Computed values

| Compound | Space group | System | Method | Remark | Result | lab value |
|---|---|---|---|---|---|---|
| monoclinic TiW2O8 | Cm | - | r2SCAN+U | without LO-TO splitting | ω_max(Γ) 1008 cm^-1 | - |
| cubic Ag3Sn2Si3P6 | I-43m | temperature: 300 | Boltzmann equation in r2SCAN | - | r2SCAN Boltzmann-equation mean phonon linewidth relative to frequency at room temperature 2.26 % | - |
| zinc-blende GeC | F-43m | - | r2SCAN+rVV10 | - | mean atomic volume 11.8 Å3/atom | - |
| rhombohedral SmBi3O6 | R3 | - | r²SCAN | - | heat of formation -1.84 eV per atom | - |
| hexagonal ZnIn2S4 | P-3m1 | - | HSE | - | assured electron density-of-states effective mass (HSE06) 0.28 m_e; min[E_CB2(k) − E_CB1(k)] for k near the CBM (HSE06, up to 5 eV) 0.58 eV; larger of the average electron and hole effective masses in HSE06 3.39 m_e | - |
| GaSb-I | - | temperature: 300 | Boltzmann equation in r2SCAN+rVV10 | - | isotropically averaged lattice contribution to the thermal conductivity at room temperature (vdW-corrected r2SCAN) 37.9 W/m-K; smallest eigenvalue of the κ_L tensor at room temperature (r2SCAN-BTE) 37.87 W/m-K; max-to-min anisotropy ratio of the phonon thermal conductivity at room temperature from r²SCAN BTE calculations 1.00; r2SCAN Boltzmann-equation mean phonon linewidth relative to frequency at room temperature 0.48 %; coherence fraction κ_C/(κ_P + κ_C) at room temperature from r2SCAN BTE calculations 0.42 % | thermal conductivity = 40 W/(m K) (300 K) |
| TiP2O7 | Pa-3 | - | r²SCAN | - | mean atomic volume 13.5 Å3/atom | - |
| Fe3O2(O2)3 | R-3m | - | r2SCAN, for the best-conducting or the mean polarisation | above a zero of ε1 at 0.45 eV that is too damped to count | energy of the first plasmon for the polarisation of highest conductivity or averaged over polarisations 15.01 eV | - |
| orthorhombic MgAl2As2Se | Pmn21 | temperature: 300 | r2SCAN+rVV10 | - | isotropic average of the lattice thermal conductivity tensor at room temperature without isotopic disorder (phonon Boltzmann equation, r2SCAN meta-GGA) 21.04 W/m-K; r2SCAN BTE 4ph share of heat-carrying phonon scattering at room temperature 16.7 %; thermal-conductivity-weighted median phonon mean free path at room temperature from r2SCAN BTE calculations 108.5 nm | - |
| trigonal MgGeTeO6 | P312 | - | HSE | - | calculated bandgap 4.70 eV | - |
| Ti2TlC | R-3m | - | r²SCAN | - | crystal density 8.49 g/cm3; signed distance to the hull of all other phases (positive above) 21 meV per atom; cohesive energy of the solid 5.42 eV per atom; total density of states (TDOS) at E_F 0.35 per eV per atom | Ti2TlC (P63/mmc): density = 8.63 g/cm³ (theoretical density from lattice parameters) |
| tetragonal Hf2Nb5Te2 | I4/mmm | spin-orbit: if heavy | Eliashberg theory (on r2SCAN's linear response, with PBEsol's spin-orbit correction) | - | r2SCAN superconducting coherence length in the clean limit, including any spin-orbit correction 116 nm; relative spread of the superconducting gap over the Fermi surface (r2SCAN, with any SOC correction) 75 %; electron–phonon coupling constant times mean square phonon energy (r2SCAN, including any spin–orbit correction) 182 meV² | - |
| KTlRe2O8 | P-1 | - | r²SCAN | without LO-TO splitting | ω_max(Γ) 992 cm^-1 | - |
| Cu2CdSiSe3S | Cm | - | r²SCAN | - | mean atomic volume 21.5 Å3/atom | - |
| MnP-type PdSn | - | - | r²SCAN | - | G-modulus 40 GPa | - |
| hexagonal Cr4C3N | P-6m2 | - | r²SCAN | - | heat of formation -0.11 eV per atom | - |